First-principles data

Sc2Hf4C7 in I4/mmm | anisotropic Eliashberg theory in r²SCAN | Tc (anisotropic Eliashberg, r2SCAN): 0.6 K
HgCo2O4 in Fd-3m, temperature: 300, grain: 50 | Boltzmann equation in PET-MAD, on a structure that the potential relaxed and DFT didn't | mean phonon thermal conductivity κph at room temperature and 50 nm grain size from the Boltzmann transport equation with a machine-learned interatomic potential: 5.32 W/m-K
Ti2B2C in R-3m, (01-18) slab | r²SCAN | surface energy σ: 3.1 J/m^2
MgCdZnAs2 in I41/acd, temperature: 300 | r²SCAN+rVV10 | c-axis κ_lat at room temperature from first-principles Boltzmann transport (r²SCAN): 1.00 W/m-K
AlTaO4 in Pbcn, temperature: 300 | r²SCAN | c-axis κ_lat at room temperature from first-principles Boltzmann transport (r²SCAN): 12.63 W/m-K [measured: AlTaO4 (C2/m): thermal conductivity 3.9 W/(m K) (polycrystal, 94.5% dense, 298 K, laser flash with DSC heat capacity)]
CaLaCu2O4 in I4/mmm | r²SCAN | rigidity modulus: 62 GPa | modulus of elasticity: 162 GPa
K2NaSb in F-43m | r²SCAN+rVV10 | E_form: -0.6 eV atom⁻¹
ZnGa2SnN4 in I-42m, temperature: 300, grain: 20 | Boltzmann equation in PET-MAD, on a structure that the potential relaxed and DFT didn't | direction-averaged lattice thermal conductivity at room temperature from the phonon BTE with a machine-learning interatomic potential: 71.74 W/m-K | lattice thermal conductivity along the most conductive direction at room temperature from the Boltzmann transport equation with a machine-learned potential: 73.60 W/m-K | LTC in the most thermally resistive direction at room temperature from the phonon Boltzmann equation with MLIP force constants: 68.02 W/m-K | MLIP-based Boltzmann-transport lattice thermal conductivity anisotropy (highest/lowest direction) at room temperature: 1.08 | average isotopically pure lattice thermal conductivity at room temperature (BTE, machine-learning potential): 83.36 W/m-K | MLIP-BTE average phonon linewidth normalized by frequency at room temperature: 0.31 %
Ho4SnTe3 in I4/mmm, (100) slab | r²SCAN+rVV10 | workfunction: 3.2 eV
KMg2ScSe2S2 in P-3m1 | r²SCAN | ρ: 2.98 g/cm^3 | cohesive energy: 4.13 eV atom⁻¹
Mn4N3 in I4/mmm | r²SCAN, harmonic | maximum phonon wavenumber at the r2SCAN level: 622 cm-1 | min. cell-doubling phonon freq. (r2SCAN, imaginary as negative): 122 cm-1 | upper-to-lower edge frequency ratio of the lowest phonon band gap (r2SCAN, 1 if no gap): 1.09 | harmonic ρc_v(298 K) from r2SCAN: 3.34 MJ/(m³·K)
Rb2CuScCl6 in Fm-3m, temperature: 300, bands: hse06, carriers: electrons, doping: 19 | AMSET without the carriers' screening of phonons (r²SCAN's bands fitted to HSE06's, with spin-orbit coupling) | n-type Seebeck coefficient S (10¹⁹ cm⁻³, 300 K, AMSET): -577 μV K⁻¹ | AMSET-calculated power factor (PF) at room temperature, maximised over electron concentration: 1.2 μW/(cm K²) | maximum n-type power factor along the best axis at room temperature (AMSET): 1.2 μW/(cm K²) | thermoelectric power factor (PF) anisotropy ratio, best/worst axis, with electron doping optimised for the best axis (AMSET, T = 300 K): 1.0 | peak n-type ZT at room temperature with an assumed lattice thermal conductivity: 0.04